Computed values

tetragonal FeNi6 (space group I4/mmm); MACE-MPA-0 (machine-learned potential); volume: 11 Å³ per atom
orthorhombic RuWO5 (space group Pmma), (100)-oriented surface, film 3.8 angstroms in thickness; PBEsol (remark: doubtful); mean density of states in a window of roughly ±0.2 eV centred on EF: 0.510 states/eV per atom
orthorhombic Mg3MnN3 (space group Cmcm), neutral N vacancy defect (5-fold site), 28-atom simulation cell, with respect to the elemental phases; r2SCAN; formation energy E_f: 2.7 eV
hexagonal CaSb (space group P6_3/mmc), (10-10)-oriented surface, film 12.3 angstroms in thickness; r2SCAN+SOC (remark: doubtful: the k-mesh, or the interpolation on it, may be too coarse); surface energy σ: 0.5 J m-2
rhombohedral tin sesquiselenide (space group R-3c), (0001)-oriented surface, film 13.0 angstroms in thickness; r2SCAN; computed min. direct gap: 0.448 eV
Zr6Sc2Si (space group Immm); MACE-MPA-0 (machine-learned potential); volume: 22 Å³ per atom
Zr2In (space group C2/m), (001) surface, 20.7 Å film; PET-MAD-S 1.6 (machine-learned potential); surface energy σ: 1.6 J m-2
tetragonal TiCo6Al (space group P4/mmm), neutral Co vacancy defect (next to 4 Al and 8 Co), 32-atom supercell; PBEsol; mean outward displacement of first-shell atoms from the defect site: -0.013 angstrom; greatest distance moved by any host atom: 0.065 angstrom
Pt2Al3, (11-20) film, about 8 Å thick; PBEsol; mean density of states in a window of roughly ±0.2 eV centred on EF: 0.276 states/eV per atom
tetragonal Ca2Pt3PdGe4 (space group P-4m2), neutral Ge vacancy defect (site 1 of 3), 30-atom supercell; r2SCAN; mean outward displacement of first-shell atoms from the defect site: 0.042 angstrom; greatest distance moved by any host atom: 0.084 angstrom
Sr2CoNbO6 (space group Fm-3m), neutral Sr vacancy, 40-atom cell, from the pure elements; r2SCAN; formation energy E_f: 10.9 eV
rhombohedral KB2SbO6 (space group R-3), neutral Li at an interstitial site, 40-atom simulation cell, with respect to the elemental phases; PBEsol; formation energy E_f: -0.3 eV
triclinic Mo5WFe2S8 (space group P1); PBEsol; magnetization M: 0.4 μ_B/atom
hexagonal BaTlSb (space group P6_3mc), (10-10)-oriented surface, film 16.7 angstroms in thickness; HISS; E_vac − E_CBM: 2.7 eV
orthorhombic ZrMoSi (space group Pnma), (010)-oriented surface, film 5.2 angstroms in thickness; HSE06; mean density of states in a window of roughly ±0.2 eV centred on EF: 0.653 states/eV per atom
In7P3As3Sb (space group Imm2), neutral In vacancy (site 5 of 7), 28-atom cell, from the pure elements; PET-OMAD-S (machine-learned potential); formation energy E_f: 3.7 eV
WPt2Ni2 (space group C2/m); r2SCAN; mean density of states in a window of roughly ±0.2 eV centred on EF: 0.734 states/eV per atom
LaPO4 (space group P21/c), neutral H interstitial, 24-atom cell; r2SCAN; greatest distance moved by any host atom: 0.349 angstrom
trigonal Ca2MgO3 (space group P-3m1); HSE06; computed widest DOS gap near the Fermi level EF: 5.731 eV; computed energy separation between the highest filled and lowest empty states: 5.731 eV
tetragonal Ti2Mn2IrCoGe2 (space group P-4m2), Fe dopant on a Co site, 1 out of 4; r2SCAN; mean density of states in a window of roughly ±0.4 eV centred on EF: 0.475 states/eV per atom
triclinic barium zinc pyrophosphate (space group P-1), Rb dopant on a Ba site, 1 out of 4; r2SCAN; total spin magnetic moment of the cell: 1 Bohr magnetons; largest local spin magnetic moment μ_spin: 0.075 Bohr magnetons
trigonal CsPbBiCl6 (space group P312), (11-20)-oriented surface, film 3.7 angstroms in thickness; PBEsol; surface energy σ: 0.2 J m-2
TiB (space group Pnma), F substituting for B, 1 in 16; r2SCAN+SOC (remark: doubtful: it includes the strain energy of another functional's geometry); ΔE_sub: -0.5 eV
tetragonal HfZrPd2Cu2In2 (space group P-4m2); r2SCAN; mean density of states in a window of roughly ±0.4 eV centred on EF: 0.393 states/eV per atom; enthalpy of mixing ΔH_mix from the F-43m end members ZrPdCuIn and HfPdCuIn: -1.033 meV atom⁻¹
orthorhombic CuGe3As4 (space group Pmn2_1), (110)-oriented surface, film 10.4 angstroms in thickness; PBEsol; E_vac − E_CBM: 4.6 eV
In5GaAs2Sb4 (space group C2), (100) surface, 20.1 Å film; r2SCAN; average nearest-neighbor distance: 2.660 angstrom; geometric slab thickness excluding atomic radii: 18.58 angstrom; minimum interatomic distance: 2.531 angstrom
omega-phase titanium, substitutional Nb dopant (11-fold site), 1 out of 48; r2SCAN+D3(BJ)+SOC; mean density of states in a window of roughly ±0.4 eV centred on EF: 1.022 states/eV per atom
tetragonal Ti2IrRh9 (space group P4/mmm), neutral Rh vacancy defect (site 2 of 4), 48-atom supercell; HSE06; mean density of states in a window of roughly ±0.4 eV centred on EF: 0.626 states/eV per atom
orthorhombic PdCu5 (space group Cmmm), Pt dopant on a Cu site (site 1 of 3), 1 out of 30; r2SCAN; unit-cell edge length a: 3.714 angstrom; lattice parameter b: 10.61 angstrom; lattice constant c: 3.711 angstrom; average nearest-neighbor distance at the 12-coordinate dopant site: 2.639 angstrom; change in average atomic volume: 1.019 %
orthorhombic TaIrSi (space group Pnma), (001)-oriented surface, film 10.9 angstroms in thickness; r2SCAN+D3(BJ); mean density of states in a window of roughly ±0.2 eV centred on EF: 0.595 states/eV per atom
CuIrS2 (space group P21/m), (100) surface, 11.8 Å film; HSE06; computed energy gap: 1.8 eV
post-perovskite magnesium metagermanate, As dopant on a Ge site, 1 out of 6; HSE06; computed widest DOS gap near the Fermi level EF: 2.892 eV; computed energy separation between the highest filled and lowest empty states: 0.000 eV [expt.: undoped MgGeO3 (Pbca): optical gap 5.68 eV (polycrystal, 295 K, diffuse reflectance)]